Calculated properties

When M'-type O4TaY (-0.5% (010) biaxial strain) is calculated with HSE06, the theoretical minimum direct energy gap is 6.143 eV. When unstrained O4TaY (C2/c) is measured, the optical gap is 5.0 eV (single crystal, absorption edge from Tauc plots of polarized transmittance).
We ran GW (G₀W₀@HSE06) on Cs2MgSnTe4 (I-42m, no. 121) and found that its theoretical minimum direct energy gap is 2.954 eV.
When BeGeAs2 (I-42d) is calculated with HSE06, the theoretical minimum direct energy gap is 1.723 eV.
When RbKLi2Te2 (P4mm) is calculated with r2SCAN, the theoretical minimum direct energy gap is 2.971 eV.
We ran LAK on AgF (P6_3/mmc, no. 194) (-1.2% (0001) biaxial strain) and found that its theoretical minimum direct energy gap is 0.802 eV. As measured, unstrained AgF (Fm-3m) has a smallest direct gap of 4.63 eV (single crystal, direct transition at zone centre).
When chalcopyrite CdGeP2 (I-42d) (-3% biaxial strain in the (110) plane) is calculated with r²SCAN+D3(BJ), the theoretical minimum direct energy gap is 1.211 eV. Experiment gives unstrained CdGeP2 (chalcopyrite, I-42d) a band gap of 1.72 eV.
When InAl3Sb4 (P3m1) is calculated with HISS, the theoretical minimum direct energy gap is 1.508 eV.
We ran RS-DDH on K2Se3Sn (P-1, no. 2) (-1.5% (001) biaxial strain, out-of-plane dimension fixed) and found that its theoretical minimum direct energy gap is 3.209 eV.
We ran PBEsol on BrF6Rb (R-3m, no. 166) and found that its theoretical minimum direct energy gap is 3.988 eV.
We ran HSE06 on Na2H2ClF3 (Pm) (+4.5% biaxial strain in the (001) plane, other dimensions held) and found that its theoretical minimum direct energy gap is 6.158 eV, its strain energy Es is 7.688 meV atom⁻¹ and its mean in-plane normal stress in the tension-positive convention is 1.641 GPa.
We ran HSE06 on ordered Cd0.25Zn0.75Se (R3m, no. 160) (-1.2% (11-20) biaxial strain) and found that its theoretical minimum direct energy gap is 1.880 eV, its strain energy Es is 2.378 meV atom⁻¹ and its mean in-plane normal stress in the tension-positive convention is -1.299 GPa. Measurements on Cd0.25Zn0.75Se (alloy, F-43m) find a band gap of 2.46 eV (film, 15 K, photoluminescence).
We ran HSE06 on LiInTe2 (P-3m1) (-0.75% uniaxial strain along [11-20]) and found that its theoretical minimum direct energy gap is 1.484 eV, its strain energy Es is 0.260 meV atom⁻¹ and its uniaxial stress (tension positive) is -0.416 GPa. In the lab, unstrained LiInTe2 (chalcopyrite, I-42d) shows a band gap of 1.46 eV.